DFT results

DFT-r2SCAN run on high-pressure clinoenstatite (MgSiO3) (space group C2/c, #15), under biaxial strain of -0.75% in the (001) plane (remark: without LO-TO splitting) finished: highest optical phonon frequency at Γ = 1080 cm⁻¹ [experiment: unstrained MgSiO3 (R-3): highest zone-centre phonon 802 cm⁻¹ (powder, 293 K, Raman spectroscopy)]
DFT-r2SCAN run on TiNbAlC (space group P-6m2, #187) finished: heat of formation = -0.76 eV per atom
optB88-vdW run on Ag7TaO6 (space group R3) finished: mean atomic volume = 16.0 A^3/atom
DFT-HSE06 run on NaO2Cl (space group C2/c, #15), under uniaxial strain of +1% in the [001] direction, other dimensions fixed finished: theoretical minimum vertical band gap = 4.287 eV
r²SCAN+rVV10 run on Ni2AuGa (space group P4/mmm, #123), under biaxial strain of -2.4% in the (001) plane finished: average DOS within approximately ±0.2 eV of the Fermi level = 0.416 states/eV per atom, average Fermi velocity = 2.108 10⁵ m/s, strain energy Es = 9.637 meV per atom, mean in-plane stress σ∥ (positive = tensile) = -5.324 GPa
mBEEF run on Au3Cd2 (space group I4/mmm, #139) finished: theoretical band gap Eg = 0.00 eV
rVV10+SOC run on alpha-O (space group C2/m, #12) finished: total magnetic moment per atom = 1.00 μB per atom
r²SCAN+SOC run on HfNi3 (space group Pm-3m, #221) finished: average DOS within approximately ±0.2 eV of the Fermi level = 0.338 states/eV per atom
DFT-HSE06 run on TaW2Mo (space group Immm), at 16 GPa finished: average DOS within approximately ±0.2 eV of the Fermi level = 0.303 states/eV per atom, average Fermi velocity = 9.115 10⁵ m/s
DFT-r2SCAN run on Ce2TiAlO6 (space group R-3) (remark: doubtful: the gap is so narrow that the bands may be crossed or inverted) finished: theoretical band gap Eg = 0.12 eV
DFT-r2SCAN run on BaSrMn2Sn2Sb2 (space group Amm2, #38) finished: mean atomic volume = 29.5 A^3/atom
HSE06+BSE run on Cs2RbKF4 (space group P2/m, #10) finished: lowest direct exciton binding energy = 1.313 eV, energy of the first bright exciton = 6.112 eV, refractive index n at 589 nm with electron-hole interaction = 1.576